DFT results

Within PBE, trigonal BeCd₂S₂Se (space group No. 156) is found to have a density of 4.509 g/cm³, a mean distance to the nearest neighbour of 2.360 Å, a lattice constant a of 3.989 Å, a lattice constant c of 10.07 Å and a mean distance from the Be site to its 4 nearest neighbours of 2.296 Å.

Within PBE, half-Heusler FeTaSb is found to have a density of 11.28 g/cm³, a mean distance to the nearest neighbour of 2.578 Å, a lattice constant a of 5.954 Å and a mean distance from the Ta site to its 4 nearest neighbours of 2.578 Å. When it is measured, a = 5.938 Å (cubic half-Heusler, ceramic, powder XRD).

β′-ZnAg (space group Pm-3m) was studied in PBE, where its density equals 8.914 g/cm³, its mean distance to the nearest neighbour equals 2.757 Å, its lattice constant a equals 3.184 Å and its mean distance from the Zn site to its 8 nearest neighbours equals 2.757 Å. In the lab, it shows a = 3.15 Å (β, CsCl type).

monoclinic In₂GeSnO₇ (space group No. 8) was studied in PBEsol, where its density equals 5.823 g/cm³, its mean distance to the nearest neighbour equals 1.892 Å, its lattice constant a equals 6.647 Å, its lattice constant b equals 8.962 Å, its lattice constant c equals 5.194 Å and its β of the conventional cell equals 100.8 °.

Within rev-vdW-DF2, tetragonal MgPbO₂ (space group No. 99) is found to have a density of 6.248 g/cm³, a mean distance to the nearest neighbour of 2.104 Å, a lattice constant a of 3.993 Å, a lattice constant c of 4.393 Å and a mean distance from the Mg site to its 4 nearest neighbours of 2.024 Å.

rhombohedral MgSO (space group No. 146) was studied in PBE, where its density equals 2.900 g/cm³, its mean distance to the nearest neighbour equals 1.873 Å, its lattice constant a equals 7.742 Å, its lattice constant c equals 9.578 Å and its mean distance from the S site to its first shell of neighbours equals 1.741 Å.

Within r2SCAN, NaLiY2Te4 (space group Cm) is found to have a density of 4.931 g/cm³, a mean distance to the nearest neighbour of 3.015 Å, a lattice constant a of 14.57 Å, a lattice constant b of 4.404 Å, a lattice constant c of 7.684 Å and a β of the conventional cell of 101.1 °.

orthorhombic antimony(III) sulfide (space group No. 62) was studied in PBE+D3(BJ), where its density equals 4.821 g/cm³, its mean distance to the nearest neighbour equals 2.545 Å, its lattice constant a equals 11.16 Å, its lattice constant b equals 3.842 Å, its lattice constant c equals 10.91 Å and its mean distance from the S site to its first shell of neighbours equals 2.593 Å. Experimentally, it has a density of 4610 kg/m³ and a = 11.33, b = 3.83, c = 11.25 Å (diffraction, on the paper's own axes).

Within PBE, cubic tantalum metal (space group No. 229) (biaxially strained by -2% in the (001) plane) is found to have a density of 16.70 g/cm³, a mean distance to the nearest neighbour of 2.860 Å, a shortest distance from Ta to its first shell of neighbours of 2.860 Å, a longest distance from Ta to its first shell of neighbours of 2.860 Å and a strain normal to the (001) plane of 2.499 %. Experiment gives unstrained Ta (bcc, Im-3m) a density of 16.69 g/cm³ (293 K).

cubic gold dioxide (space group No. 227) was studied in rVV10, where its density equals 7.514 g/cm³, its mean distance to the nearest neighbour equals 2.140 Å, its lattice constant a equals 9.320 Å and its shortest distance from Au to another atom equals 2.140 Å.

tetragonal W₂CdBaO₈ (space group No. 82) was studied in PBEsol, where its density equals 7.127 g/cm³, its mean distance to the nearest neighbour equals 1.924 Å, its lattice constant a equals 5.457 Å, its lattice constant c equals 11.66 Å and its mean distance from the Cd site to its 8 nearest neighbours equals 2.506 Å.

orthorhombic Bi₂PbBa₂ (space group No. 36) was studied in PBEsol, where its density equals 7.474 g/cm³, its mean distance to the nearest neighbour equals 3.257 Å, its lattice constant a equals 4.894 Å, its lattice constant b equals 21.54 Å, its lattice constant c equals 7.587 Å and its mean distance from the Bi site to its first shell of neighbours equals 3.099 Å.

orthorhombic PtMg₃Se₂Te₂ (space group No. 47) was studied in r2SCAN, where its density equals 6.231 g/cm³, its mean distance to the nearest neighbour equals 2.763 Å, its lattice constant a equals 4.032 Å, its lattice constant b equals 5.626 Å, its lattice constant c equals 8.003 Å and its mean distance from the Pt site to its 6 nearest neighbours equals 2.733 Å.

orthorhombic GaIn₂P₃ (space group No. 44) was studied in PBEsol, where its density equals 4.617 g/cm³, its mean distance to the nearest neighbour equals 2.421 Å, its lattice constant a equals 4.049 Å, its lattice constant b equals 12.15 Å, its lattice constant c equals 5.735 Å and its mean distance from the P site to its 4 nearest neighbours equals 2.483 Å.

Within PBE, tetragonal silver tantalate is found to have a density of 8.945 g/cm³, a mean distance to the nearest neighbour of 2.118 Å, a lattice constant a of 5.593 Å, a lattice constant c of 3.997 Å and a mean distance from the Ag site to its 12 nearest neighbours of 2.814 Å. Experiment gives AgTaO3 (perovskite type) a density of 9.244 g/cm³ (X-ray cell volume).

delta-Ni2Al3 (space group P-3m1) was studied in PBEsol, where its density equals 4.880 g/cm³, its mean distance to the nearest neighbour equals 2.420 Å, its lattice constant a equals 4.001 Å, its lattice constant c equals 4.869 Å and its mean distance from the Al site to its first shell of neighbours equals 2.605 Å. Experiment gives it a density of 4.9 g/cm³ and a = 4.036, c = 4.9 Å.

Within PBE, vacancy-ordered double perovskite cesium hexachlorostannate(IV) is found to have a density of 3.184 g/cm³, a mean distance to the nearest neighbour of 2.775 Å, a lattice constant a of 10.76 Å and a mean distance from the Sn site to its 6 nearest neighbours of 2.479 Å. Experiment gives it a = 10.355 Å (K2PtCl6 type).

Within PBEsol, spinel manganese orthotitanate (space group No. 227) (remark: not the ground state) is found to have a density of 4.669 g/cm³, a mean distance to the nearest neighbour of 1.940 Å, a lattice constant a of 8.577 Å and a mean distance from the Mn site to its 6 nearest neighbours of 2.143 Å. As measured, it has a density of 4.49 g/cm³ (β, cubic spinel, X-ray density) and a = 8.69 Å (H1_1 (spinel type), diffraction).

cubic Fe₄NiCo₃ (space group No. 229) (-3% [001] uniaxial strain) was studied in PBE, where its density equals 8.303 g/cm³, its mean distance to the nearest neighbour equals 2.462 Å, its shortest distance from Co to its first shell of neighbours equals 2.462 Å, its longest distance from Co to its first shell of neighbours equals 2.462 Å and its mean transverse strain equals 1.319 %.

tetragonal cesium tetrabromopalladate (space group No. 123) was studied in PBEsol, where its density equals 4.021 g/cm³, its mean distance to the nearest neighbour equals 2.782 Å, its lattice constant a equals 7.685 Å, its lattice constant c equals 4.838 Å and its mean distance from the Cs site to its 8 nearest neighbours equals 3.649 Å.

tetragonal NbTiPb₂O₆ (space group No. 123) was studied in PBE, where its density equals 8.264 g/cm³, its mean distance to the nearest neighbour equals 2.157 Å, its lattice constant a equals 4.029 Å, its lattice constant c equals 8.060 Å and its mean distance from the Pb site to its 12 nearest neighbours equals 2.852 Å.

Within PBEsol, Hf4Co7Ge6 (space group Im-3m) is found to have a density of 11.11 g/cm³, a mean distance to the nearest neighbour of 2.486 Å, a lattice constant a of 7.759 Å and a mean distance from the Hf site to its 12 nearest neighbours of 2.768 Å.

B2 CoAl (space group Pm-3m) was studied in PBEsol, where its density equals 6.347 g/cm³, its mean distance to the nearest neighbour equals 2.444 Å, its lattice constant a equals 2.822 Å and its shortest distance from Co to another atom equals 2.444 Å. As measured, CoAl (Pm-3m) has a density of 6.14 g/cm³ (B2, from lattice parameters) and a = 2.855 Å (CsCl type).

Within PBEsol, SnGeSe2 (space group R-3m) is found to have a density of 6.081 g/cm³, a mean distance to the nearest neighbour of 2.845 Å, a lattice constant a of 4.063 Å, a lattice constant c of 20.01 Å and a mean distance from the Se site to its 6 nearest neighbours of 2.880 Å.

tetragonal CrAgF₃ (space group No. 140) (ferromagnetic (101) sheets with alternating magnetization) was studied in PBEsol, where its density equals 5.549 g/cm³ and its mean distance to the nearest neighbour equals 2.079 Å.

Within PBE, tetragonal CoTa₂ (space group No. 140) is found to have a density of 14.97 g/cm³, a mean distance to the nearest neighbour of 2.572 Å, a lattice constant a of 6.126 Å, a lattice constant c of 4.976 Å and a mean distance from the Co site to its 10 nearest neighbours of 2.589 Å. As measured, it has a = 6.116, c = 4.969 Å (diffraction).

orthorhombic Ti₂SiGeO₈ (space group No. 44) was studied in r2SCAN, where its density equals 4.723 g/cm³, its mean distance to the nearest neighbour equals 1.838 Å, its lattice constant a equals 6.253 Å, its lattice constant b equals 6.294 Å, its lattice constant c equals 5.797 Å and its mean distance from the Ti site to its 6 nearest neighbours equals 1.950 Å.

orthorhombic TaBiPb₂O₆ (space group No. 25) was studied in r²SCAN+rVV10, where its density equals 9.077 g/cm³, its mean distance to the nearest neighbour equals 2.078 Å, its lattice constant a equals 3.913 Å, its lattice constant b equals 7.922 Å, its lattice constant c equals 5.313 Å and its mean distance from the Pb site to its 6 nearest neighbours equals 2.609 Å.

Within PBEsol, GeSn2N4 (space group Pm) is found to have a density of 5.848 g/cm³, a mean distance to the nearest neighbour of 1.940 Å, a lattice constant a of 8.459 Å, a lattice constant b of 3.306 Å, a lattice constant c of 8.484 Å and a β of the conventional cell of 118.8 °.

Within r2SCAN, CdAl4As4S (space group R3m) is found to have a density of 3.941 g/cm³, a mean distance to the nearest neighbour of 2.432 Å, a lattice constant a of 4.028 Å, a lattice constant c of 49.66 Å and a mean distance from the Al site to its 4 nearest neighbours of 2.448 Å.

Within PBEsol, cubic NiBe (space group No. 221) (biaxially strained by +0.8% in the (001) plane) is found to have a density of 6.486 g/cm³, a mean distance to the nearest neighbour of 2.241 Å, a shortest distance from Be to its first shell of neighbours of 2.241 Å, a longest distance from Be to its first shell of neighbours of 2.241 Å and a strain normal to the (001) plane of -1.082 %. As measured, unstrained NiBe (Pm-3m) has a density of 6.252 g/cm³ (X-ray density).

trigonal trimagnesium diphosphide (space group No. 164) was studied in PBEsol, where its density equals 2.332 g/cm³, its mean distance to the nearest neighbour equals 2.579 Å, its lattice constant a equals 4.137 Å, its lattice constant c equals 6.478 Å and its mean distance from the P site to its 7 nearest neighbours equals 2.671 Å. In the lab, Mg3P2 (Ia-3) shows a density of 2.055 g/cm³.